{"formula": "Ca2 Hf1 O6 Sn1", "sg": "I4/m", "xc": "PBEsol", "calculated energy band gap [eV]": 4.1}
{"formula": "ZrS2 (zirconium disulfide)", "sg": "P-3m1", "case": "two-dimensional (2D) nanosheet, thickness of 2 layers", "experiment": "ZrS2 (P-3m1): ionisation energy = 6.9 eV (single crystal, (001) face, photoemission threshold)", "xc": "PBE+D3(BJ)", "ionization energy [eV]": 6.4}
{"formula": "CrF3 (chromium(III) fluoride)", "sg": "R-3c", "case": "(10-10) surface, 7.1 Å slab", "xc": "r²SCAN", "remark": "doubtful: it includes the strain energy of another functional's geometry", "surface energy σ [J/m²]": 1.4}
{"formula": "Bi2 S1 Sb2 Se3 Te2", "sg": "Pm", "case": "two-dimensional (2D) nanosheet, 1L", "xc": "PBE+D4", "remark": "doubtful", "CBM depth below vacuum [eV]": 4.6}
{"formula": "Al3 As2 Sb1(11-20)", "sg": "P3m1", "case": "4.2 Å slab", "xc": "PET-OMat-S (machine-learned potential)", "surface energy σ [J/m²]": 0.5}
{"formula": "YTaSe6", "sg": "Pm", "case": "sheet, 1 layer", "xc": "r²SCAN", "remark": "doubtful", "WF [eV]": 5.7}
{"formula": "Rb1 Sm1 Te2", "sg": "R-3m", "xc": "PBEsol", "DOS near EF (about ±0.2 eV) [states/eV per atom]": 2.247, "⟨vF⟩ [10⁵ m/s]": 0.652, "spin polarisation near the Fermi level [%]": 96.73, "maximum local spin moment [Bohr magnetons]": 5.284}
{"formula": "YNbO4 (yttrium niobate)", "sg": "P2/c", "case": "(001) surface, 13.1 Å slab", "experiment": "YNbO4 (C2/c): optical gap = 4.4 eV (at an unstated temperature, from Tauc plots of transmittance, on a single crystal)", "xc": "HSE06", "calculated energy band gap [eV]": 4.9}
{"formula": "C1 Ta1 V1(11-20)", "sg": "P3m1", "case": "6.1 Å slab", "xc": "PBE", "surface energy σ [J/m²]": 3.4}
{"formula": "L11 NiCu(11-20)", "case": "6.2 Å slab", "xc": "PBEsol", "surface energy σ [J/m²]": 2.4}
{"formula": "Ga2 Se1 Te1", "sg": "P-3m1", "case": "two-dimensional (2D) nanosheet, thickness of 2 layers", "xc": "PBEsol+D3", "cleavage energy [J/m²]": 0.3}
{"formula": "Ru2FePb", "sg": "Fm-3m", "xc": "PBE", "⟨vF⟩ [10⁵ m/s]": 3.761, "maximum local spin moment [Bohr magnetons]": 3.240}
{"formula": "N5 Nb4 Ta1", "sg": "P-6m2", "case": "point defect C_N (site 3 of 3), with 20% carbon", "xc": "r²SCAN", "lattice parameter a [angstrom]": 2.970, "cell length c [angstrom]": 14.35, "doped-site bond distance d_avg, averaged over the 6 nearest neighbours [angstrom]": 2.225, "relative variation of the volume per atom [%]": 1.085}
{"formula": "N5 Nb3 Ta2(100)", "sg": "C2", "case": "20.7 Å slab", "xc": "PBE", "mean nearest-neighbour (NN) spacing [angstrom]": 2.188, "film thickness measured between the outermost atomic centers [angstrom]": 19.61, "shortest interatomic contact [angstrom]": 1.993}
{"formula": "C6 Ge1 Sn5", "sg": "P31m", "xc": "PET-OMAD-S+D3(BJ) (machine-learned potential)", "formation energy per atom [eV per atom]": 0.7}
{"formula": "SnS2 (tin disulfide)", "case": "two-dimensional (2D) nanosheet", "xc": "HSE06", "ionization energy [eV]": 7.3}